| formula | space group | case | functional | remark | result | experimental value |
|---|---|---|---|---|---|---|
| C10H6S2 | P-1, #2 | - | M05-2X | - | calculated minimum direct band gap 5.783 eV | - |
| AgRb2AsF6 | Fm-3m, #225 | on the lattice of Rb2AgRuF6 | LDA | - | calculated minimum direct band gap 2.985 eV | - |
| In5Ga3Se7S | P3m1 | +2.4% biaxial strain in the (0001) plane | HSE12s | - | calculated minimum direct band gap 0.958 eV | - |
| zinc blende ZnSe | F-43m, #216 | - | HSEsol | - | calculated minimum direct band gap 2.362 eV | band gap = 2.7 eV (zincblende, 298 K) |
| NbNaRb2O4 | I-42m, #121 | - | PBEsol | - | calculated minimum direct band gap 3.516 eV | - |
| PbH3F | Pnma, #62 | - | HSE06+D3 | - | calculated minimum direct band gap 5.726 eV; reciprocal of the direction-averaged inverse hole effective mass 1.655 m_e | - |
| AgLi3Sr4Te4F4 | I-42m, #121 | -3% uniaxial strain along [110], other dimensions held | HSE06 | - | calculated minimum direct band gap 3.212 eV | - |
| C6H6INO | P2_1, #4 | - | r2SCAN+D3(BJ) | - | calculated minimum direct band gap 3.773 eV | - |
| CO2 | Pnma, #62 | - | HSE06+D3 | - | calculated minimum direct band gap 8.440 eV; reciprocal of the direction-averaged inverse hole effective mass 3.984 m_e | - |
| C10H8Br2Cl2N2Pt | P-1, #2 | at 4 GPa | LDA | - | calculated minimum direct band gap 1.535 eV | - |
| CdMgSe2 | Amm2, #38 | +1% biaxial strain in the (100) plane, other dimensions held | SCAN | - | calculated minimum direct band gap 1.753 eV | - |
| CS2 | P42/mnm | at 2 GPa | HSE06+D3 | - | calculated minimum direct band gap 3.521 eV | - |
| Cs2Rb2HgSb2 | R-3m | - | HSE06 | - | calculated minimum direct band gap 1.423 eV; reciprocal of the direction-averaged inverse hole effective mass 1.208 m_e | - |
| C6H7N3OS | P2_1/c, #14 | - | HSE06+D3 | - | calculated minimum direct band gap 3.469 eV | - |
| HgCd3Se4 | Pm, #6 | -2.4% biaxial strain in the (100) plane | PBE0 | - | calculated minimum direct band gap 1.719 eV | - |
| Zn2BaAs2 | P-3m1, #164 | - | HSE06 | - | calculated minimum direct band gap 1.168 eV | - |
| C2ZnN2 | I-42d, #122 | at 8 GPa | r2SCAN+D3(BJ) | - | calculated minimum direct band gap 5.002 eV | - |
| Pb3Ge5Se2Te6 | Cm, #8 | -0.5% uniaxial strain along [100] | PBEsol | - | calculated minimum direct band gap 0.254 eV | - |
| BaZrSe3 | I4/mcm | - | r2SCAN+rVV10 | - | calculated minimum direct band gap 1.070 eV | - |
| Sc2BiSbSe6 | Cm | +4.5% shear strain between [001] and [010] | HSE06+D3 | - | calculated minimum direct band gap 1.456 eV; strain-induced change in total energy 5.164 meV/atom; shear stress 1.403 GPa | - |
| Mg3HgS2Te2 | R3m, #160 | - | r2SCANh | - | calculated minimum direct band gap 1.176 eV | - |
| Zn2GeO4 | R-3 | -3% uniaxial strain along [0001] | B3LYP | - | calculated minimum direct band gap 4.189 eV; strain-induced change in total energy 7.095 meV/atom; uniaxial stress (tension positive) -5.501 GPa | unstrained Zn2GeO4 (R-3): band gap = 4.4 eV (powder, diffuse reflectance) |
| Ba2AsH | P4/nmm, #129 | - | GW (G0W0@HSE06) | - | calculated minimum direct band gap 1.590 eV | - |
| NbBi2KO6 | R3, #146 | - | LAK | - | calculated minimum direct band gap 3.628 eV | - |
| C12H12N2Te2 | P-1 | at 8 GPa | HSE06+D3(BJ) | - | calculated minimum direct band gap 1.738 eV; reciprocal of the direction-averaged inverse hole effective mass 0.725 m_e | - |
| GeCN2 | P63/mmc | - | PBEsol | doubtful: the gap is so narrow that the bands may be crossed or inverted | calculated minimum direct band gap 1.046 eV | - |
| TiBaSe3 | P3m1, #156 | +3% shear strain between [0001] and [11-20] | GW (G0W0@PBEsol) | - | calculated minimum direct band gap 1.355 eV | unstrained TiBaSe3 (P31c): band gap = 0.2 eV (lowest absorption edge in polarised infrared transmission) |
| YAgSe2 | C2/m | - | TPSSh | - | calculated minimum direct band gap 2.445 eV | - |
| KCdCO3H | P-6m2, #187 | - | r²SCAN | - | calculated minimum direct band gap 1.968 eV | - |
| AgCuGeS3 | Cm, #8 | -0.75% biaxial strain in the (001) plane | HSE06 | - | calculated minimum direct band gap 0.704 eV | - |
| CuHg2InSe4 | Cm | - | HSE06 | - | calculated minimum direct band gap 0.235 eV | - |
| Ca3SiO5 | I4/mcm, #140 | - | HSE06 | - | calculated minimum direct band gap 5.871 eV | - |